formula	symmetry	system	experimental value	functional	result
Br2I2Pt	Cmmm	-	-	rev-vdW-DF2	net moment 0.0 μB/atom
dibasic lead sulfate (Pb3O2(SO4))	P2_1/m	-	volume 16.23 Å³/atom (diffraction)	r2SCAN+rVV10	volume 16 Å³/atom
PbBiO2Br (lead bismuth oxybromide)	P4mm	-	-	HSE06 with spin-orbit coupling	excess of the least direct gap over the band gap with spin-orbit coupling in HSE06 0.39 eV; valley splitting of the valence edge in HSE06 139 meV
ScGa3O6	R3	-	-	an optimally tuned hybrid (PBE-based, with a spin-orbit correction)	calculated excess of the least direct gap over the band gap, by the optimally tuned hybrid 0.13 eV
NaLiSO4 (lithium sodium sulfate)	Pnma	-	NaLiSO4 (hexagonal, P31c): density 2.54 g/cm³	DFT (r2SCAN)	density 2.54 g/cm³; energy above competing phases 14 meV/atom; cohesive energy 4.42 eV/atom
GeSSe	Cc	-	-	hybrid DFT (HSE06)	net moment 0.0 μB/atom
ClCsFI	R3m	-	-	DFT (r2SCAN)	energy of formation -1.6 eV/atom
C15 Laves phase BaPt2	-	-	-	time-dependent r2SCAN	main peak of electron energy loss by TDDFT 28.6 eV
RbB3O5 (rubidium triborate)	P2_12_12_1	-	-	DFT (r2SCAN)	density 2.92 g/cm³; energy above competing phases -2 meV/atom; cohesive energy 6.31 eV/atom
BeCaHP	P3m1	-	-	hybrid DFT (HSE06)	energy of formation -0.8 eV/atom
zirconium rhodium phosphide ZrRhP	F-43m	-	-	G0W0 from r2SCAN	least direct gap by G0W0 from r2SCAN 2.09 eV; excess of the least direct gap over the band gap by G0W0 from r2SCAN 0.23 eV
lithium phosphide LiP2	C2/m	temperature: 300	-	Boltzmann equation in PET-MAD, on a structure that the potential relaxed and DFT didn't	share of the lattice thermal conductivity that is tunnelling between modes at 300 K by the Boltzmann equation in a learned potential 5 %; share of the heat-carrying phonons' scattering that is by four-phonon collisions at 300 K by the Boltzmann equation in a learned potential 17 %; free path beyond which half of the heat is carried at 300 K by the Boltzmann equation in a learned potential 19.3 nm
PaUCo2 intermetallic	P222_1	-	-	DFT (r2SCAN)	volume 16 Å³/atom
Tl2SeI2Br4	I4/m	-	-	hybrid DFT (HSE06)	calculated least direct gap 2.28 eV
K3SnS3	R-3	-	-	r2SCAN+rVV10	net moment 0.0 μB/atom
RbTaO3 (rubidium tantalate)	R3m	-	-	DFT (r2SCAN)	calculated least direct gap 3.56 eV